DFT (PBEsol) run on Y3ScIn2N6 (Pmmm) finished: volume = 13 Å³ per atom
DFT (PBE) run on lanthanum titanium aluminum oxide (LaTiAl2O6) (#121) finished: volume = 10 Å³ per atom
HSE06@PBE run on gallium aluminum nitride (GaAl2N3) (#36), ε_biax = -2.4% in the (001) plane finished: calculated smallest direct gap = 4.863 eV [experiment: GaAl2N3 (alloy, P63mc): band gap 4.87 eV (film, optical transmittance and reflectance)]
DFT (PBEsol) run on Sn2GeSi (#25), ε_biax = +0.75% in the (001) plane finished: calculated band gap = 0.0 eV
SCAN run on Ti2SiGe (#47) (remark: doubtful: it includes the strain energy of another functional's geometry) finished: energy of formation = -0.5 eV per atom
DFT-LDA run on Mn3GaN (Pm-3m) finished: net moment = 0.6 μB per atom
DFT (PBEsol) run on Mg4Se3Te (P3m1) finished: mean electron mass = 0.19 electron masses
DFT (PBEsol) run on Ba2HfZrO6 (P4/mmm), +2.25% uniaxial strain along [001], other dimensions held finished: energy relative to the unstrained cell = 6.740 meV/atom, uniaxial stress, positive in tension = 6.663 GPa